Computed values

## KB2AsO6 [No. 148], fixed KB2SbO6 cell
r²SCAN results
calculated Eg (direct): 3.992 eV

## Ga6PAs5 [No. 146]
BLYP results
calculated Eg (direct): 0.507 eV

## Cs2LiNF6 [Fm-3m], at 6 GPa
QSGW results
calculated Eg (direct): 6.299 eV

## InAlPSb [No. 115], fixed GaAlPSb cell
r²SCAN results
calculated Eg (direct): 0.567 eV

## 1T-HfS2
optB88-vdW results
calculated Eg (direct): 1.909 eV

## R-Nb2O5, (100) in-plane biaxial strain of -0.75%
DD-r2SCANH results
calculated Eg (direct): 5.229 eV
expt.: unstrained Nb2O5 (orthorhombic T-phase, Pbam): band gap = 3.42 eV (powder, UV-vis spectroscopy)

## C10H8N2S2 [No. 14], at 1.5 GPa
GW (G0W0 from r2SCAN) results
calculated Eg (direct): 4.817 eV

## Na2PbSiSe4 [I-42m]
HSE06 results
calculated Eg (direct): 2.315 eV
median optical transition energy E_med: 5.637 eV

## ScPO4 [No. 180]
DD-RSH-CAM results
calculated Eg (direct): 9.525 eV

## B1 PbTe, strained +3.6% in shear between [110] and [001]
r²SCAN results
calculated Eg (direct): 1.048 eV
expt.: unstrained PbTe (rocksalt, Fm-3m): smallest direct gap = 0.32 eV (300 K)

## ScIn2BN4 [No. 160]
HSE06 results
calculated Eg (direct): 1.549 eV
orientationally averaged effective hole mass (harmonic average): 0.536 m0

## Li2Ti7Nb6O30 [No. 143]
HSE06 results
calculated Eg (direct): 3.941 eV

## Cd2Pb3S3Se2 [No. 44]
HSE06 results
calculated Eg (direct): 1.346 eV

## IrC6N6H3 [No. 162]
HSE06 results
calculated Eg (direct): 6.968 eV
orientationally averaged effective hole mass (harmonic average): 2.454 m0

## Na4KI5 [No. 166]
HSE06 results
calculated Eg (direct): 4.624 eV

## SrRhO6I [No. 149]
HSE06 results
remark: doubtful: two programs disagree under PBEsol
calculated Eg (direct): 3.969 eV

## C5H5NO [No. 92]
rVV10 results
calculated Eg (direct): 3.052 eV

## SnGeSi6 [No. 82], (100) in-plane biaxial strain of +1.2%
r²SCAN results
calculated Eg (direct): 0.730 eV

## YScO3 [Pnma]
DD-PBE0 results
calculated Eg (direct): 6.618 eV
median optical transition energy E_med: 10.60 eV

## Li2HfF6 [No. 162], at 9 GPa
HSE06 results
calculated Eg (direct): 10.16 eV

## AuInS2 [No. 84]
PBEsol+D3(BJ) results
calculated Eg (direct): 3.021 eV

## TlSe-type TlInS2
HSE06@PBE results
calculated Eg (direct): 1.420 eV
expt.: TlInS2 (monoclinic layered, C2/c): smallest direct gap = 2.28 eV (300 K, optical measurements)

## KBiHfTiO6 [F-43m]
QSGW results
calculated Eg (direct): 2.769 eV

## Ca3MgZn2N2Sb2 [No. 6]
HSE06 results
calculated Eg (direct): 0.809 eV

## COSe [R3m], on the lattice of COS
DD-PBE0 results
calculated Eg (direct): 6.953 eV

## CsBaH3 [No. 221]
HSE06+D3(BJ) results
calculated Eg (direct): 3.147 eV

## LaSc3As4Se4 [Pm], +2.25% biaxial strain in the (010) plane, other dimensions held
HSE06 results
calculated Eg (direct): 0.979 eV
strain-induced change in total energy: 10.81 meV atom⁻¹
⟨σ∥⟩ (tension positive): 3.515 GPa

## C40H60N2O6 [No. 2], at 4 GPa
rVV10 results
calculated Eg (direct): 1.115 eV
expt.: C40H60N2O6 (P-1): optical gap = 1.91 eV (film, optical absorption)

## ZnGa2S4 [No. 164], at 4 GPa
HSE06+D3 results
calculated Eg (direct): 1.835 eV
orientationally averaged effective hole mass (harmonic average): 0.564 m0

## SiH8 [No. 119]
evGW@r2SCAN results
calculated Eg (direct): 12.75 eV

## AuGaClBr3 [No. 1]
DD-r2SCANH results
calculated Eg (direct): 5.840 eV

## SbSe2 [No. 12], (001) in-plane biaxial strain of +2%
DD-RSH-CAM results
calculated Eg (direct): 1.087 eV